We ran r2SCAN on the (112̄0) trigonal ordered AlP₀.₅Sb₀.₅ surface (space group P3m1, No. 156) (14.3 Å film) and found that its conduction band minimum below the vacuum level is 3.94 eV.

When monoclinic ordered Ge₀.₅Sn₀.₅O₂ (space group P2₁/c, No. 14) is calculated with rigid-ion Morse (force field), the volume is 10.6 Å^3/atom.

When the (100) surface of TiNbO4 (space group Cmmm) (6.6 Å film) is calculated with vdW-DF-cx, the WF is 4.82 eV.

When the (1 0 1) θ-Al₂Cu surface (space group I4/mcm, No. 140) (5.6 Å film) is calculated with LDA (remark: doubtful: it includes the strain energy of another functional's geometry), the γ_surf is 1.33 J/m².

When a bismuth substitutional on tin in α-SnO (space group P4/nmm, No. 129) (1 in 16) is calculated with PET-OMat-S (machine-learned potential) (remark: doubtful: it includes the strain energy of another functional's geometry), the substitutional energy is 1.31 eV.

We ran r2SCAN on orthorhombic ordered Ta₀.₅Nb₀.₅O₂ (space group Pmmm, No. 47) and found that its cell parameter a is 2.882 angstrom, its unit cell dimension b is 7.002 angstrom, its unit-cell edge length c is 7.008 angstrom, its theoretical density is 7.934 g/cm^3, its average distance from each atom to its closest neighbor is 2.005 angstrom and its mean bond length at the Nb site for 6-fold coordination is 2.066 angstrom.

When tetragonal tantalum carbide TaC (space group I4/mmm, No. 139) (under -2% of biaxial strain in the (001) plane) is calculated with PBE, the cell parameter a is 3.103 angstrom and the unit-cell edge length c is 4.516 angstrom.

We ran vdW-DF-C09 on monoclinic Co-Ag-Cu compound Co₂AgCu₄ (space group C2/m, No. 12) and found that its magnetic moment per atom is 0.46 μB per atom.

We ran MACE-MPA-0+D3(BJ) (machine-learned potential) on a neutral H interstitial in AlInO3 (space group R3c) (40-atom cell, from the pure elements) and found that its defect formation enthalpy ΔHf is 0.93 eV.

When Y substituting for Zr in ZrO2 (space group P42/nmc) (1 in 8) is calculated with PBE, the net μ_spin per cell is 0.954 μ_B and the maximum spin magnetic moment on a single atom is 0.078 μ_B.

When matteuccite (NaH₃SO₅) is calculated with PBEsol, the cell parameter a is 7.743 angstrom, the unit cell dimension b is 7.752 angstrom, the unit-cell edge length c is 7.938 angstrom and the conventional unit cell angle β is 115.2 °. Experiment gives NaH3SO5 (Cc) a = 7.799, b = 7.79, c = 8.23 Å (on the paper's own axes).

When a neutral interstitial carbon atom in monoclinic ordered Zr₀.₂₅Ti₀.₇₅MoSi₂ (space group C2, No. 5) (32-atom cell) is calculated with PBEsol, the maximum host-atom displacement is 0.221 angstrom.

When WAu3 (space group Fm-3m) is calculated with TPSS (remark: doubtful: the cell and its end members may not have kept one structure), the ΔE_mix vs. Im3̄m W and Im3̄m Au is 524.0 meV per atom.

We ran PBEsol on the (112̄0) hexagonal MnCoGe surface (8.2 Å film) and found that its magnetic moment per atom is 1.24 μB per atom.

We ran PBE on the (0001) surface of 4H-Au (space group P63/mmc) (16.8 Å film) and found that its WF is 5.23 eV. Experimentally, Au (Fm-3m) has a work function of 5.2 eV (polycrystal).

When a neutral oxygen vacancy (3-fold site) in tetragonal ordered Hf₀.₅Zr₀.₂₅Ti₀.₂₅O₂ (space group I4̄2m, No. 121) (24-atom cell, from the pure elements) is calculated with LAK (remark: doubtful: it includes the strain energy of another functional's geometry), the defect formation enthalpy ΔHf is 6.42 eV.

When a two-dimensional (2D) nanosheet of 1T-SnSe₂ (space group P3̄m1, No. 164) (1 layer) is calculated with HSEsol, the valence band maximum below the vacuum level is 6.54 eV.

When Al4AsP3 (space group Cm) is calculated with PBEsol, the mean bond length at the As site for 4-fold coordination is 2.432 angstrom and the mean bond length at the P site for 4-fold coordination is 2.378 angstrom.

When S substituting for N (next to 2 Mg and 3 Ti) in MgTiN2 (space group Pnma) (1 in 16) is calculated with PBEsol (remark: doubtful), the net μ_spin per cell is 0.000 μ_B and the maximum spin magnetic moment on a single atom is 0.000 μ_B.

We ran HSE06@PBE on a sheet of alpha-PtO2 (space group P-3m1) (2 layers) and found that its valence band maximum below the vacuum level is 8.11 eV.

We ran PET-OMat-S (machine-learned potential) on orthorhombic MgGeAs₂ (space group Pna2₁, No. 33) and found that its volume is 25.6 Å^3/atom.

When a two-dimensional (2D) nanosheet of ZrTaSnSe₄S₂ is calculated with PBEsol, the WF is 5.51 eV.

We ran PBEsol on RbKTc2O8 (space group I-4) and found that its volume is 17.7 Å^3/atom.

We ran HSE06@PBE on the (11-20) surface of In2AlSb3 (space group P3m1) (9.1 Å film) and found that its conduction band minimum below the vacuum level is 3.70 eV.

We ran Stillinger-Weber (force field) on the (112̄0) rhombohedral ordered Cd₀.₅Hg₀.₅S₀.₅Se₀.₅ surface (space group R3m, No. 160) (8.6 Å film) and found that its γ_surf is 0.72 J/m².

We ran PBE+D4 on trigonal barium cadmium antimonide BaCd₂Sb₂ (space group P3̄m1, No. 164) (remark: doubtful: it includes the strain energy of another functional's geometry) and found that its ΔEf is -0.50 eV atom⁻¹.

We ran HSE06 on the (110) surface of TiSnS4 (space group Imma) (10.0 Å film) and found that its theoretical direct gap Eg,dir is 1.688 eV.

We ran LDA on Sc2AlInGa2N6 (space group C2) and found that its mixing energy relative to Sc₂AlIn₃N₆ and Sc₂AlGa₃N₆ in the C2/m structure is 23.29 meV per atom.

When a two-dimensional (2D) nanosheet of rhombohedral cadmium iodide CdI₂ (space group R3m, No. 160) (2 layers) is calculated with r2SCAN+rVV10, the theoretical bandgap is 2.72 eV. When bulk CdI2 (phase not stated) is measured, the band gap is 3.1 eV (bulk).

We ran PET-OMat-S (machine-learned potential) on a neutral phosphorus self-interstitial in rhombohedral indium phosphide InP₃ (space group R3̄m, No. 166) (32-atom cell, In-rich) and found that its defect formation enthalpy ΔHf is 2.35 eV.

We ran PBEsol+D3(BJ) on a neutral arsenic vacancy (site 1 of 2) in tetragonal ordered AlP₀.₂₅Sb₀.₂₅As₀.₅ (space group I4̄, No. 82) (32-atom cell) (remark: doubtful) and found that its net μ_spin per cell is 0.331 μ_B and its maximum spin magnetic moment on a single atom is 0.030 μ_B.

When a neutral germanium vacancy in hexagonal ordered Ge₁.₅Si₁.₅N₄ (space group P6̄, No. 174) (28-atom cell) is calculated with RPBE, the net μ_spin per cell is 3.999 μ_B and the maximum spin magnetic moment on a single atom is 0.847 μ_B.